Calculated properties

Compound  Symmetry  Case  Functional  Remark  Result  measured
Cu2O  Pn-3m  -  DFT-PBEsol  -  Poisson's ratio (Voigt–Reuss–Hill average) 0.484; polycrystalline longitudinal elastic wave velocity vl 4.701 km/s  Poisson's ratio 0.453 (Cu2O type, 293 K, Hill average from single-crystal elastic constants, ultrasonic pulse), longitudinal speed of sound 4.5 km/s (single crystal)
Mg2SnSiO6  R3  -  DFT-PBE  -  cell volume per atom 10.3 Å^3/atom  -
BaCaTi2O6  Pmm2  ε = +4.5% along [010], all other strain components zero  HSE03  -  calculated energy band gap 3.06 eV  -
Ag3Cu4Al3  P3m1  +4.5% (0001) biaxial strain  EAM (force field)  -  energy relative to the unstrained structure 29.69 meV atom⁻¹; average in-plane stress (tensile positive) 6.154 GPa  -
Hf3GeO8  P2/m  -  DFT-r2SCAN  -  cell volume per atom 11.6 Å^3/atom  -
TiSiO4  Cmmm  -  DFT-PBE  -  cell volume per atom 9.4 Å^3/atom  -
Al3As2Sb  P3m1  -  DFT-PBE  -  formation enthalpy -0.34 eV per atom  -
SnPtSe4  -  sheet, +1% biaxial strain in its plane  DFT-PBEsol  -  lowest zone-centre optic mode frequency (negative when imaginary) 77.80 1/cm  -
TiMoAl6  P4/mmm  -  PET-OMat-S (machine-learned potential)  without LO-TO splitting  maximum zone-center phonon frequency (no LO-TO splitting) 368 1/cm  -
Li2TaNbO6  R-3  external pressure of 4 GPa  HSE06@PBE  -  calculated energy band gap 4.82 eV  -
GaAlAsSb  Pmm2  -  DFT-PBE  -  longest Al bond length in the first coordination shell 2.659 Å  -
rock-salt SrO  Fm-3m  -  PBE+D3  -  me* 0.51 mₑ  electron mass 0.77 m_e (polaron, Hall mobility)
GaH2F  P4/mmm  -  PW91  -  electronic density of states near the Fermi level (within about 0.2 eV) 0.066 states/eV per atom; VRH shear modulus G 38.95 GPa; Hill-averaged Young's modulus 96.78 GPa; single-crystal elastic constant C11 137.8 GPa; single-crystal elastic constant C12 11.19 GPa; single-crystal elastic constant C13 6.81 GPa  -
InB7P8  Pmm2  -  r²SCAN+D3(BJ)  -  longest B bond length in the first coordination shell 1.946 Å  -
ZnTe (zinc telluride)  P63mc  initialized in form 2 of P63mc  Stillinger-Weber (force field)  -  cell volume per atom 28.4 Å^3/atom  ZnTe (F-43m): volume 28.22 Å³/atom (diffraction)
CaInCo2Al8  Cmmm  -  WC  doubtful: it includes the strain energy of another functional's geometry  formation enthalpy -0.30 eV per atom  -
Be4TeO7  F-43m  external pressure of 6 GPa  PBE0@PBE  -  calculated energy band gap 4.27 eV  -
MgAg2Sc  Fm-3m  -  PET-OMat-S (machine-learned potential)  -  VRH shear modulus G 23.23 GPa; Hill-averaged Young's modulus 62.99 GPa; single-crystal elastic constant C11 88.80 GPa; single-crystal elastic constant C12 64.86 GPa; single-crystal elastic constant C44 36.13 GPa; Poisson's ratio (Voigt–Reuss–Hill average) 0.356  -
AgHF2  R-3m  -  SevenNet-0 (machine-learned potential)  -  formation enthalpy -1.30 eV per atom  -
PbSnO2S  Amm2  -  DFT-PBE  doubtful  electronic density of states near the Fermi level (within about 0.2 eV) 0.077 states/eV per atom  -
Ga3InO6  R3  -  DFT-PBEsol  -  crystallographic density Dx 6.686 g cm⁻³; nearest-neighbor distance averaged over all atoms 1.956 Å; lattice parameter along the a axis 5.136 Å; unit cell dimension c 13.70 Å; average distance from the In site to its 6 nearest neighbors 2.178 Å  -
WMoSe4  -  sheet, uniaxially strained by +0.75% along a shortest lattice vector  DFT-HSE06  doubtful: the k-points may have missed a band edge, or a crossing of bands  ionisation energy 5.63 eV  -
ThPd  Pnma  +0.5% (001) biaxial strain  DFT-r2SCAN  -  longest Th bond length in the first coordination shell 3.164 Å; ε⊥ (normal to the (001) plane) -0.767 %  -
Sr2TiNbO6  I4/m  -  SevenNet-0 (machine-learned potential)  -  cell volume per atom 12.9 Å^3/atom  -
Si (silicon)  C2/m  -0.8% (001) biaxial strain  GFN1-xTB (tight binding)  -  calculated energy band gap 0.45 eV  unstrained Si (diamond cubic, Fd-3m): band gap 1.12 eV (300 K, absorptance spectroscopy with Tauc analysis)
Lu2Ge2O5  P-3m1  external pressure of 4 GPa  PBE0@PBE  -  calculated direct gap Eg,dir 2.410 eV  -
In3AlO6  R3  +3% shear strain between [11-20] and [0001]  DFT-PBE  -  me* 0.19 mₑ  -
TiV2RuO6  R3  +0.5% (0001) biaxial strain  DFT-PBEsol  -  electronic density of states near the Fermi level (within about 0.2 eV) 0.486 states/eV per atom; near-EF spin polarization 77.15 %; maximum atom-resolved spin moment 1.657 Bohr magnetons; energy relative to the unstrained structure 0.291 meV atom⁻¹; average in-plane stress (tensile positive) 1.055 GPa  -
Cu2CdTiS4  I-42m  -2.25% biaxial strain in the (110) plane, other dimensions held  HSEsol  -  calculated direct gap Eg,dir 1.892 eV  -
WMoS4  Pmma  external pressure of 1 GPa  PBE+D3(BJ)  -  me* 0.58 mₑ  -
Li2RhGaO4  P-3m1  -  DFT-PBEsol  -  formation enthalpy -1.48 eV per atom  -
t-zirconia  -  uniaxially strained by +1.5% along [001]  rigid-ion Morse (force field)  doubtful: this method may have relaxed the cell to another structure than the given one  cell volume per atom 11.1 Å^3/atom  unstrained ZrO2 (P42/nmc): volume 11.13 Å³/atom (diffraction)